{"formula": "KScSTe", "sg": "R3m", "xc": "DFT-LDA", "mean atomic volume [Å³/atom]": 25.3}
{"formula": "ordered MoS₁.₅Se₀.₅", "case": "2D slab, biaxial in-plane strain ε = +0.5%", "xc": "GGA-PBE", "average electron effective mass [mₑ]": 0.48}
{"formula": "VFeNiGe", "sg": "F4̄3m", "xc": "SevenNet-l3i5 (machine-learned potential)", "mean atomic volume [Å³/atom]": 11.9}
{"formula": "hcp Re", "sg": "P63/mmc", "xc": "GGA-PBE", "remark": "doubtful", "softest optical mode frequency at q = 0 (negative if unstable) [1/cm]": 70.34}
{"formula": "W2CoB2", "sg": "Immm", "case": "+0.5% uniaxial strain along [100]", "xc": "PET-OMAD-S (machine-learned potential)", "mean atomic volume [Å³/atom]": 10.1, "expt.": "unstrained W2CoB2 (Immm): volume = 10.26 Å³/atom (diffraction)"}
{"formula": "Ta2O5", "sg": "Pmm2", "case": "+1.5% shear strain between [001] and [100]", "xc": "GGA-PBE", "harmonic average of the effective mass of holes over crystal directions [mₑ]": 1.887, "strain energy per atom [meV/atom]": 0.646, "τ [GPa]": 1.063}
{"formula": "Hf₂InC (hafnium indium carbide)", "sg": "P6₃/mmc", "case": "fixed Nb₂InC cell", "xc": "revPBE", "DOS near E_F (about ±0.2 eV) [states/eV per atom]": 0.260}
{"formula": "Al₆P₂As₃Sb", "sg": "Cm", "case": "+0.8% uniaxial deformation along [001]", "xc": "PET-MAD-S 1.6 (machine-learned potential)", "mean atomic volume [Å³/atom]": 23.3}
{"formula": "ordered WS₁.₅Se₀.₅", "sg": "P3̄m1", "xc": "PBE+D3(BJ)", "mean atomic volume [Å³/atom]": 18.0}
{"formula": "Li₃Co₂NbO₆", "sg": "C2/m", "xc": "MACE-MPA-0 (machine-learned potential)", "B_0 [GPa]": 108}
{"formula": "Mg2SnSiAs4", "sg": "I-4", "case": "-2% biaxial strain in the (110) plane", "xc": "GGA-PBEsol", "mean atomic volume [Å³/atom]": 24.9}
{"formula": "KCl (potassium chloride)", "sg": "P6₃/mmc", "xc": "GGA-PBE", "crystallographic density D_x [g/cm3]": 1.554, "mean nearest-neighbour distance [Å]": 3.115, "cell parameter a [Å]": 5.395, "lattice parameter c [Å]": 6.321, "closest interatomic contact involving potassium [Å]": 3.115, "expt.": "KCl (cubic, Fm-3m): density = 1.984 g/cm³ (specific gravity)"}
{"formula": "PdNi3Si4", "sg": "Pm", "case": "-1% uniaxial strain along [100]", "xc": "GFN1-xTB (tight binding)", "remark": "doubtful: it relaxed to a cell whose proportions differ from the given one's by over 8%", "strain energy per atom [meV/atom]": 0.578, "tension-positive uniaxial stress [GPa]": -0.852}
{"formula": "La₂Se₂HI", "sg": "Pmm2", "xc": "GGA-PBEsol", "distance from lanthanum to the furthest atom in its first coordination sphere [Å]": 2.401}
{"formula": "SbO₂ (diantimony tetroxide)", "sg": "I4₁/amd", "xc": "GGA-PBEsol", "DOS near E_F (about ±0.2 eV) [states/eV per atom]": 0.231, "E − E(C2/c) [meV/atom]": 209.6}
{"formula": "Li₁₆Ta₂N₈O", "sg": "R3̄", "xc": "SevenNet-0 (machine-learned potential)", "mean atomic volume [Å³/atom]": 9.8}
{"formula": "VTaCN", "sg": "P3m1", "xc": "GGA-PBEsol", "mean atomic volume [Å³/atom]": 9.9}
{"formula": "NbIrGe", "sg": "Pnma", "case": "+1.5% biaxial strain in the (001) plane", "xc": "MACE-MPA-0 (machine-learned potential)", "mean atomic volume [Å³/atom]": 16.0, "expt.": "unstrained NbIrGe (Pnma): volume = 15.52 Å³/atom (diffraction)"}
{"formula": "CsCl-type ruthenium aluminide", "case": "+1.2% uniaxial deformation along [110]", "xc": "GGA-PBE", "mean atomic volume [Å³/atom]": 13.6, "expt.": "unstrained RuAl (Pm-3m): volume = 13.39 Å³/atom (diffraction)"}
{"formula": "Al2SnO5", "sg": "Pnma", "xc": "GGA-PBE", "harmonic average of the effective mass of holes over crystal directions [mₑ]": 4.296}
{"formula": "Co₃Pt₂Pd₂", "sg": "I4/mmm", "xc": "PET-OMat-S (machine-learned potential)", "elastic stiffness constant C44 [GPa]": 90.16, "ν_H": 0.327, "isotropic aggregate V_P [km s⁻¹]": 4.628, "S-wave velocity of the polycrystalline material [km s⁻¹]": 2.346, "Debye temperature Θ_D from the average sound velocity [K]": 328.2}
{"formula": "Ta₂NbCo₉", "sg": "P4/mmm", "case": "at a pressure of 15 GPa", "xc": "GGA-PBE", "DOS near E_F (about ±0.4 eV) [states/eV per atom]": 0.997}
{"formula": "SrRuO₃ (SRO)", "sg": "Imma", "case": "under biaxial strain of +1.5% in the (001) plane", "xc": "HSE03", "computed bandgap energy [eV]": 0.00, "expt.": "unstrained SrRuO3 (Pnma): band gap = 0 eV (a metal, no gap)"}
{"formula": "YSc2InN4", "sg": "I-4m2", "case": "+1.6% uniaxial strain along [110]", "xc": "PET-OMat-S (machine-learned potential)", "mean atomic volume [Å³/atom]": 12.9}
{"formula": "HfTaSe₄", "sg": "C2/m", "case": "fixed HfVSe₄ cell", "xc": "GGA-PBE", "computed bandgap energy [eV]": 0.00}
{"formula": "Sc₂InAl₂N₅", "sg": "C2/c", "xc": "PET-OMat-S (machine-learned potential)", "S-wave velocity of the polycrystalline material [km s⁻¹]": 5.029, "Debye temperature Θ_D from the average sound velocity [K]": 753.8}
{"formula": "cubic strontium hafnate", "sg": "Pm3̄m", "xc": "r²SCAN", "computed bandgap energy [eV]": 4.34, "expt.": "band gap = 6.1 eV (cubic perovskite)"}
{"formula": "Hf₂CGe", "sg": "Imm2", "xc": "DFT-LDA", "remark": "doubtful: it includes the strain energy of another functional's geometry", "heat of formation [eV atom⁻¹]": -0.21}
{"formula": "Pd₅AuSn₂", "sg": "Amm2", "xc": "GGA-PBEsol", "mean atomic volume [Å³/atom]": 16.1}
{"formula": "ordered ZrS₁.₅Te₀.₅", "sg": "P3m1", "case": "under biaxial strain of -3% in the (0001) plane", "xc": "PBE+D3(BJ)", "computed bandgap energy [eV]": 0.00}
{"formula": "Cu₂InAlO₄", "sg": "C2/m", "case": "under biaxial strain of -0.5% in the (001) plane", "xc": "GGA-PBEsol", "computed min. direct gap [eV]": 1.183}
{"formula": "Cs₂SnPbCl₃Br₃", "sg": "Pm", "xc": "LAK", "average electron effective mass [mₑ]": 0.25}